First-principles data

| Compound | Space group | System | Theory | Remark | Highest-frequency Γ mode without LO–TO splitting [cm⁻¹] | experimental value |
|---|---|---|---|---|---|---|
| YTeBr | Pmmn | -1% biaxial strain in the (001) plane | DFT-LDA | without LO-TO splitting | 207 | - |
| ZnInGe | P4/nmm | - | r²SCAN | without LO-TO splitting | 162 | - |
| Nb5VMo2 | C2 | -3% [100] uniaxial strain | PET-OMat-S (machine-learned potential) | without LO-TO splitting | 249 | - |
| AlInSbBi | Pmm2 | - | PET-MAD-S 1.6 (machine-learned potential) | without LO-TO splitting | 299 | - |
| Fe5Al2 | R-3m | - | r²SCAN | without LO-TO splitting | 374 | - |
| Rb2CdO2 | Ibam | - | r2SCAN+D3(BJ) | without LO-TO splitting | 438 | - |
| Ba2BiI | R-3m | - | GGA-PBEsol | without LO-TO splitting | 102 | - |
| RbNa2H3 | Immm | - | MACE-MPA-0 (machine-learned potential) | without LO-TO splitting | 913 | - |
| Ta3Ni | Pm-3n | - | MACE-MPA-0 (machine-learned potential) | without LO-TO splitting | 117 | - |
| ZrTi2SSe5 | P3m1 | - | r2SCAN+rVV10 | without LO-TO splitting | 342 | - |
| BeTe | P-3m1 | - | rVV10 | without LO-TO splitting | 454 | BeTe (F-43m): highest zone-centre phonon 461 cm⁻¹ (film, Raman scattering) |
| TiCoPtGa | I-4m2 | at a pressure of 4 GPa | MACE-MPA-0 (machine-learned potential) | without LO-TO splitting | 245 | - |
| KBeAs | P-6m2 | - | HSE | without LO-TO splitting | 555 | - |
| GeSi5 | Cmc21 | - | r²SCAN | without LO-TO splitting | 526 | - |
| Hg2Mg4SeTe5 | P3m1 | +1.6% [11-20] uniaxial strain | PET-OMat-S (machine-learned potential) | without LO-TO splitting | 283 | - |
| B19 VPt | - | -1.6% [010] uniaxial strain | r²SCAN | without LO-TO splitting | 258 | - |
| Rh2ZnIn | P4/mmm | - | HSE | without LO-TO splitting | 212 | - |
| HfZrGe2O8 | Cmmm | - | PET-MAD-S 1.6 (machine-learned potential) | without LO-TO splitting | 820 | - |
| NiTa7 | P4/mmm | - | PET-OMat-S (machine-learned potential) | without LO-TO splitting | 174 | - |
| Zr3Mo | Immm | - | r²SCAN | without LO-TO splitting | 191 | - |
| Hf3Zr | Pm-3m | - | MACE-MPA-0 (machine-learned potential) | without LO-TO splitting | 116 | - |
| Na2LiRhCl6 | R3 | - | r²SCAN | without LO-TO splitting | 323 | - |
| BaIr2Co | R3m | - | r²SCAN | without LO-TO splitting | 236 | - |
| RbK3Na2Sb2 | P3m1 | - | MACE-MPA-0 (machine-learned potential) | without LO-TO splitting | 145 | - |